tungsten disulphide (P6$_{3}$/mmc), 2D slab, 4 layers / PBE+SOC / ionization potential 5.09 eV; vs observed: WS2 (R3m): ionisation energy 5.74 eV (film, 1 layer)
Pb$_{7}$S$_{6}$Se (C2/m), (100) slab, 8.6 Å film / r2SCAN+rVV10 / ionization potential 4.80 eV
Al2CTe, (11-20) film, about 7 Å thick (on the ordered crystal's own axes), with S for the outermost Te / PBE / ionization potential 5.12 eV
magnesia (Fm$\bar{3}$m), (001) slab, 6.3 Å film / r2SCAN / ionization potential 5.45 eV; vs observed: MgO (Fm-3m): ionisation energy 6.7 eV (MIES)
ordered PbTe$_{0.5}$S$_{0.5}$ (R$\bar{3}$m), (11$\bar{2}$0) slab, 8.7 Å film / optB88-vdW / ionization potential 4.72 eV
MoSeTe (P63mc), sheet, 3 layers / HSE06@PBE (remark: doubtful: the step to a band edge, which was taken from another method's bands, may not hold here) / ionization potential 5.63 eV
MgCd3O4 (Amm2), (010) surface, 13.0 Å film / optB88-vdW (remark: doubtful: the cells may differ in a second way, such as a distortion that only some of them made, so their differences needn't come from the stated change) / ionization potential 5.76 eV
zirconium dioxide, (100) surface slab, about 9 Å thick, with Hf for the outermost Zr / PBE / ionization potential 5.16 eV